Benchmark for ikaite (CaCO3·6H2O)

Volume
- calculated, r2SCAN+rVV10: 7.79 Å³/atom
- calculated, r2SCAN+D3: 7.84 Å³/atom
- experiment: 8.24 Å³/atom (243 K, diffraction)
- experiment: 8.38 Å³/atom (263 K, diffraction)
- experiment: 8.26 Å³/atom (diffraction)

Density
- calculated, r2SCAN+D3: 1.92 g/cm³
- calculated, r2SCAN+rVV10: 1.93 g/cm³
- experiment: 1.8 g/cm³ (293 K)
- experiment: 1.82 g/cm³ (ikaite, directly measured)
- experiment: 1.831 g/cm³ (ikaite, X-ray density from cell)